Calculated properties

With HSE06, we obtain for Mg2GeSe4 [Fd-3m, no. 227] a calculated band gap of 0.2 eV. As measured, Mg2GeSe4 (orthorhombic, Pnma) has a band gap of 2.02 eV (single crystal).
Calculations on 2H delafossite copper(I) chromite (spins 90° spiral) with HSE06 yield a largest on-site spin moment of 2.896 μB. When CuCrO2 (R-3m) is measured, the ordered moment is 2.8 μB (for Cr, give or take 0.2, the largest moment of an elliptical helix, at 5 K, by neutron diffraction, on a single crystal).
With PET-OMAD-S (machine-learned potential), we obtain for BiSbSeTe2 [C2, no. 5] (remark: without LO-TO splitting) a top zone-centre optical mode of 178 1/cm.
With PBEsol+SOC, we obtain for MnNi2Li [Fm-3m, no. 225] (remark: doubtful) a DOS within ~0.2 eV of EF of 0.361 states/eV per atom.
With PBEsol, we obtain for TiInBr6 [R-3, no. 148] a lowest Γ-point phonon frequency excluding acoustic modes (imaginary reported as negative) of 50.68 1/cm.
Calculations on MnFe2MgN [P4/mmm, no. 123] with LDA yield a DOS within ~0.2 eV of EF of 0.922 states/eV per atom, a spin polarization near the Fermi level of -12.40 % and a largest on-site spin moment of 1.290 μB.
With HSE03, we obtain for zirconium triselenide [P2_1/m, no. 11] (+2% biaxial strain in the (001) plane) a calculated Eg^dir of 1.369 eV.
Calculations on ordered In0.75Ga0.25P [Amm2, no. 38] (+2.25% biaxial strain in the (001) plane) with HSE06@PBE yield a calculated band gap of 1.0 eV. Measurements on In0.75Ga0.25P (P63mc) find a band gap of 1.6 eV (nanostructure, 10 K, photoluminescence assigned to band-to-band emission).
Calculations on HfW2Se4Te2 [P3m1, no. 156] with HSE06 (remark: doubtful: it includes the strain energy of another functional's geometry) yield a formation energy of -0.5 eV atom⁻¹.
Calculations on LiGe2P3 [Cc, no. 9] with PBEsol+D3(BJ) (remark: doubtful: it includes the strain energy of another functional's geometry) yield an energy per atom referenced to the Imm2 atomic arrangement of -7.250 meV/atom.
With PBEsol, we obtain for NpAsTe [P4/nmm, no. 129] (+1% uniaxial strain along [001]) a unit-cell edge length a of 4.043 Å, a cell length c of 8.781 Å, a density of 10.17 g cm⁻³, an average nearest-neighbor distance of 2.965 Å, a shortest As–neighbor distance in the first coordination shell of 2.859 Å and a largest As–ligand distance in the first coordination shell of 2.982 Å. In the lab, unstrained NpAsTe (ZrSiS type, P4/nmm) shows a = 4.23, c = 8.982 Å.
With r2SCAN, we obtain for Ge3Si4 [C2/m, no. 12] (on the lattice of Pt3Si4) a calculated band gap of 0.0 eV.
With r²SCAN50, we obtain for Cd6SeTe5 [P3m1] a calculated Eg^dir of 3.533 eV.
With rev-vdW-DF2, we obtain for KHCl2 [P2_1/m, no. 11] (on the lattice of TlHCl2) a polycrystalline shear modulus in the Voigt-Reuss-Hill approximation of 3.66 GPa, a VRH-averaged elastic modulus E of 9.31 GPa and a Poisson's ratio νH in the Hill approximation of 0.273.
Calculations on krypton [P6_3/mmc, no. 194] (+1% uniaxial strain along [1-100]) with LDA yield a CBM effective mass of 0.40 mₑ. In experiments on unstrained Kr (solid, Fm-3m), the electron mass is 0.5 m_e (from Wannier series of methyl iodide impurity, impurity absorption spectra).
With PBEsol, we obtain for Mn4SnSb3 [P-6m2, no. 187] (spins 120° spiral) an average nearest-neighbor distance of 2.666 Å.
Calculations on Fe2Co [P-3m1, no. 164] (-1.2% biaxial strain in the (0001) plane) with PBEsol+SOC yield a magnetization M of 2.2 μB/atom.
Calculations on Mg2CoZn3 [R-3m, no. 166] with MACE-MPA-0 (machine-learned potential) yield a volume per atom of 15 Å3/atom.
Calculations on nickel(III) chloride [R-3, no. 148] with rev-vdW-DF2 yield a magnetization M of 0.2 μB/atom.
Calculations on Sc6Co3AsP2 [C2] with r2SCAN yield a shortest Sc–neighbor distance in the first coordination shell of 2.637 Å and a largest Sc–ligand distance in the first coordination shell of 2.843 Å.
Calculations on Mo3B4 [Immm, no. 71] with RPA@r²SCAN yield a formation energy of -0.4 eV atom⁻¹.
With TPSS, we obtain for antiperovskite Sr3SnO [Pm-3m] (-1% biaxial strain in the (001) plane) a strain energy of 1.704 meV/atom and a mean in-plane stress (negative in compression) of -1.018 GPa.
Calculations on C3H6N6O5 [P2_1/c, no. 14] (at 3 GPa) with optB88-vdW yield a calculated band gap of 1.9 eV.
Calculations on B20 chromium monogermanide [P2_13, no. 198] (-1% biaxial strain in the (001) plane) with PBEsol yield a density of 8.075 g cm⁻³, an average nearest-neighbor distance of 2.371 Å, a shortest Ge–neighbor distance in the first coordination shell of 2.371 Å, a largest Ge–ligand distance in the first coordination shell of 2.918 Å and an out-of-plane strain ε⊥ for the (001) orientation of 0.716 %.